ordered Mg0.4Zn0.6O [Imm2], (001) biaxial strain, ε = -2.25% by HSE06@PBE -> calculated band gap 3.38 eV [lab value: Mg0.4Zn0.6O (alloy, wurtzite, P63mc): optical gap 4.35 eV (film, 298 K, approximate, excitonic absorption edge, barrier layers, optical transmittance)]
ordered Ba0.5Sr0.5TiO3 [Fm-3m] by DFT (PBEsol) (remark: doubtful: the cells may differ in a second way, such as a distortion that only some of them made, so their differences needn't come from the stated change) -> energy relative to the Amm2 order 7.183 meV/atom
CrMoN2 [Pmm2] by SevenNet-0 (machine-learned potential) -> shear modulus (Hill average) 94.89 GPa, Young's modulus (Hill average) 260.6 GPa, Poisson's ratio (Hill average) 0.373, longitudinal speed of sound in a polycrystal 7.782 km/s, transverse speed of sound in a polycrystal 3.502 km/s, elastic Debye temperature 556.4 K
ordered In0.75Ga0.25P0.25Sb0.75 [Amm2] by DFT (PBEsol) -> volume 30.6 Å³ per atom
CdIn [R-3m] by PET-OMAD-S (machine-learned potential) -> volume 23.3 Å³ per atom
zinc-blende indium(III) nitride, (001) biaxial strain, ε = -4.5% by DFT (PBE) -> volume 15.5 Å³ per atom [lab value: unstrained InN (P63mc): volume 15.39 Å³/atom (diffraction)]
SZO [P4mm], external pressure of 6 GPa by DFT (PBE) -> lattice constant a 4.115 Å, lattice constant c 4.154 Å, density 5.356 g/cm³, mean distance to the nearest neighbour 2.176 Å, shortest distance from O to its first shell of neighbours 2.016 Å, longest distance from O to its first shell of neighbours 2.138 Å [lab value: SrZrO3 (Pnma) at ambient pressure: density 5.45 g/cm³]
MnCoNi6 [P4/mmm], -3% uniaxial strain along [001] by MEAM (force field) -> energy relative to the unstrained cell 4.436 meV/atom, uniaxial stress, positive in tension -4.149 GPa
Janus SnSSe [P3m1] by PET-OMat-S+D3(BJ) (machine-learned potential) -> bulk modulus 36 GPa
rhombohedral Sb [R-3m], +2% biaxial strain in the (0001) plane, other dimensions held by DFT (LDA) -> lowest optical phonon at the zone centre (negative if imaginary) 92.99 cm⁻¹
MnBi2Te4, two-dimensional crystal by DFT (PBE) -> largest spin moment on one atom 4.207 μB
α-quartz germania by MACE-MPA-0 (machine-learned potential) -> volume 14.4 Å³ per atom [lab value: volume 13.53 Å³/atom (diffraction)]
B4N2AsP [P1], [001] axis strained by +2%, remaining dimensions unchanged by r²SCAN+rVV10 -> density of states within about 0.2 eV of the Fermi level 0.134 states/eV per atom
NiPdSi2 [P21], (100) biaxial strain, ε = +1.5% by DFT (r2SCAN) -> lattice constant a 4.395 Å, lattice constant b 4.955 Å, lattice constant c 4.734 Å, density 7.138 g/cm³, mean distance to the nearest neighbour 2.375 Å, shortest distance from Pd to its first shell of neighbours 2.397 Å
Hf3Au4 [R-3] by r²SCAN+SOC -> density of states within about 0.4 eV of the Fermi level 0.731 states/eV per atom
GeInSbTe4, two-dimensional crystal by DFT (PBE) -> mean distance to the nearest neighbour 2.955 Å, height between the outermost atoms 10.87 Å, lattice constant a 4.276 Å, mean distance from the In site to its 6 nearest neighbours 3.037 Å
La3Sc2N5 [C2/m], (001) biaxial strain, ε = +1% by MACE-MPA-0+D3(BJ) (machine-learned potential) -> volume 15.4 Å³ per atom
wurtzite SiGe [P63mc] by GFN1-xTB (tight binding) -> bulk modulus 76 GPa
Cu2Al3 [P-3m1] by DFT (PBE) -> lattice constant a 4.142 Å, lattice constant c 5.044 Å, density 4.609 g/cm³, mean distance to the nearest neighbour 2.478 Å, shortest distance from Cu to its first shell of neighbours 2.467 Å, longest distance from Cu to its first shell of neighbours 2.884 Å [lab value: a = 4.106, c = 5.094 Å (τ3)]
ordered Si0.75Ge0.25O2 [R-3], (0001) biaxial strain, ε = +1.5% by rev-vdW-DF2 -> mean electron mass 0.36 electron masses
ZrAlB4 [Pmmm], (001) biaxial strain, ε = +1% by DFT (PBE) -> density of states within about 0.2 eV of the Fermi level 0.174 states/eV per atom, energy relative to the unstrained cell 2.627 meV/atom, mean in-plane stress, positive in tension 4.491 GPa
CuHgMnF6 [P-31c] by DFT (r2SCAN) -> net moment 0.44 μB per atom
molybdenum ditelluride, two-dimensional crystal, biaxial strain ε_∥ = +6% by revPBE -> work function 4.64 eV
PtPdSi2 [Pmc21], (001) biaxial strain, ε_∥ = -3%, ε_⊥ = 0 by DFT (PBE) -> mean distance to the nearest neighbour 2.426 Å, shortest distance from Pt to its first shell of neighbours 2.419 Å, longest distance from Pt to its first shell of neighbours 2.913 Å